When CoAgCu₂ [Cmmm] is calculated with DFT (LDA), the average DOS within approximately ±0.2 eV of the Fermi level is 0.855 states/eV per atom, the mean magnitude of the group velocity on the Fermi surface is 2.995 10⁵ m/s, the spin polarization around the Fermi energy is -66.64 % and the highest spin moment of any atom is 1.493 μ_B.
We ran DFT-r2SCAN on AuIn [P3m1] and found that its average DOS within approximately ±0.2 eV of the Fermi level is 0.396 states/eV per atom.
When TaNb₃P₄ [Pmm2] (-1.2% biaxial strain in the (010) plane) is calculated with SCAN (remark: doubtful: the k-mesh, or the interpolation on it, may be too coarse), the average DOS within approximately ±0.2 eV of the Fermi level is 0.105 states/eV per atom.
When Ni₂GeSi [P2₁/m] (+2.4% biaxial strain in the (001) plane) is calculated with DFT (LDA), the average DOS within approximately ±0.2 eV of the Fermi level is 0.266 states/eV per atom.
We ran DFT-PBE on MoCrSi₂S₂ [P2/m] (remark: not the ground state) and found that its average DOS within approximately ±0.2 eV of the Fermi level is 0.615 states/eV per atom, its spin polarization around the Fermi energy is 9.45 % and its highest spin moment of any atom is 1.147 μ_B.
We ran DFT-r2SCAN on CaAl2Ge2 [P-3m1] and found that its average DOS within approximately ±0.2 eV of the Fermi level is 0.065 states/eV per atom.
When Sr₂NiVO₆ [P4/mmm] is calculated with DFT-PBEsol (remark: doubtful), the average DOS within approximately ±0.2 eV of the Fermi level is 0.224 states/eV per atom.
When Zr2Ti3N5 [C2/m] (at 4.5 GPa) is calculated with SCAN, the average DOS within approximately ±0.2 eV of the Fermi level is 0.394 states/eV per atom.
When ScTiO3 [R-3c] (on the lattice of ScYO3) is calculated with DFT-r2SCAN, the average DOS within approximately ±0.2 eV of the Fermi level is 0.707 states/eV per atom, the spin polarization around the Fermi energy is 100 % and the highest spin moment of any atom is 0.772 μ_B.
When a freestanding sheet of Zr₂VWTe₈ is calculated with DFT-PBEsol (remark: not the ground state), the average DOS within approximately ±0.2 eV of the Fermi level is 0.610 states/eV per atom and the spin polarization around the Fermi energy is 30.37 %.
We ran DFT-PBEsol on VSi3 [Pm-3n] and found that its average DOS within approximately ±0.2 eV of the Fermi level is 0.601 states/eV per atom and its highest spin moment of any atom is 1.038 μ_B.
We ran DFT-r2SCAN on PtPdSi₂ [Pmc2₁] (+1% uniaxial strain along [001]) and found that its average DOS within approximately ±0.2 eV of the Fermi level is 0.233 states/eV per atom, its E_strained − E_unstrained is 1.048 meV/atom and its uniaxial stress (+ tensile, − compressive) is 2.071 GPa.
When MoReS₄ [P6̄m2] is calculated with DFT-r2SCAN (remark: doubtful: a missing or small moment may come from starting with too little spin, or none), the average DOS within approximately ±0.2 eV of the Fermi level is 0.557 states/eV per atom.
We ran r2SCAN+rVV10 on AuSbBiCl [P3m1] (remark: doubtful) and found that its average DOS within approximately ±0.2 eV of the Fermi level is 0.316 states/eV per atom.
When WReS2Te2 [P-6m2] is calculated with DFT (LDA), the average DOS within approximately ±0.2 eV of the Fermi level is 0.372 states/eV per atom.
We ran DFT (LDA) on Co₄HfZrSi₄ [C2/m] and found that its average DOS within approximately ±0.2 eV of the Fermi level is 0.529 states/eV per atom.
When Ba₂RuSnO₆ [P4/mmm] is calculated with revTPSS, the average DOS within approximately ±0.2 eV of the Fermi level is 0.261 states/eV per atom, the spin polarization around the Fermi energy is -75.26 % and the highest spin moment of any atom is 1.464 μ_B.
We ran RPBE+D3 on Li₂LaSn [Fm3̄m] and found that its average DOS within approximately ±0.2 eV of the Fermi level is 0.360 states/eV per atom and its mean magnitude of the group velocity on the Fermi surface is 6.267 10⁵ m/s.
We ran PW91 on RuPdNiSi₆ [P3m1] and found that its average DOS within approximately ±0.2 eV of the Fermi level is 0.277 states/eV per atom.
We ran DFT-PBE on NbN [Fm3̄m] (at 2.5 GPa) (remark: doubtful) and found that its average DOS within approximately ±0.2 eV of the Fermi level is 0.452 states/eV per atom.
When WCrSi4 [Cmmm] (+1.6% biaxial strain in the (001) plane) is calculated with DFT (LDA), the average DOS within approximately ±0.2 eV of the Fermi level is 0.122 states/eV per atom and the average in-plane normal stress (+ tensile, − compressive) is 8.353 GPa.
We ran RPBE on PtAuIn₂Ge₂ [R3̄m] and found that its average DOS within approximately ±0.2 eV of the Fermi level is 0.396 states/eV per atom.
We ran r2SCAN+rVV10 on TaNbO4 [Cmmm] (at 9 GPa) and found that its average DOS within approximately ±0.2 eV of the Fermi level is 0.412 states/eV per atom.
Measurements on CrB2 (P6/mmm) find an ordered moment of 0.5 μB (hexagonal C32 (AlB2-type), single crystal, for Cr, neutron scattering). When AlB2-type CrB₂ [P6/mmm] is calculated with AM05, the average DOS within approximately ±0.2 eV of the Fermi level is 0.785 states/eV per atom, the mean magnitude of the group velocity on the Fermi surface is 2.948 10⁵ m/s, the spin polarization around the Fermi energy is 30.35 % and the highest spin moment of any atom is 0.235 μ_B.
We ran rSCAN on hexagonal close-packed Pd and found that its average DOS within approximately ±0.2 eV of the Fermi level is 2.319 states/eV per atom and its mean magnitude of the group velocity on the Fermi surface is 2.240 10⁵ m/s.
When Ga₂NP [R3m] (at 3 GPa) is calculated with DFT-r2SCAN, the average DOS within approximately ±0.2 eV of the Fermi level is 0.059 states/eV per atom.
When Fe₂Ni [P3̄m1] (-1% biaxial strain in the (0001) plane) is calculated with DFT-PBE (remark: doubtful: the average over energy may be far from the value at the Fermi level itself, and can even change the other way), the average DOS within approximately ±0.2 eV of the Fermi level is 0.945 states/eV per atom and the spin polarization around the Fermi energy is -51.88 %.
When CrMn₂Si [Fm3̄m] is calculated with DFT-PBEsol, the average DOS within approximately ±0.2 eV of the Fermi level is 0.856 states/eV per atom and the mean magnitude of the group velocity on the Fermi surface is 2.295 10⁵ m/s.
When RhB [P63/mmc] is calculated with WC, the average DOS within approximately ±0.2 eV of the Fermi level is 0.128 states/eV per atom.
We ran DFT-PBE on NbMoN₂ [P6₃/mmc] (-1.5% biaxial strain in the (0001) plane) and found that its average DOS within approximately ±0.2 eV of the Fermi level is 0.318 states/eV per atom, its E_strained − E_unstrained is 10.64 meV/atom and its average in-plane normal stress (+ tensile, − compressive) is -11.08 GPa.
We ran DFT (LDA) on B2 LuAu [Pm3̄m] (+2% biaxial strain in the (001) plane) (remark: doubtful: the k-mesh, or the interpolation on it, may be too coarse) and found that its average DOS within approximately ±0.2 eV of the Fermi level is 0.500 states/eV per atom.
We ran DFT (LDA) on TiMoSe₂S₂ [P6̄m2] and found that its average DOS within approximately ±0.2 eV of the Fermi level is 0.238 states/eV per atom.